| formula | space group | theory | B_RPA [GPa] | measured |
|---|---|---|---|---|
| Fe₃Al₂Si₃ | No. 2 | the RPA on the bulk modulus (on r²SCAN's orbitals) | 166 | bulk modulus 152 GPa (polycrystal, 98% dense, ultrasonic sound velocities) |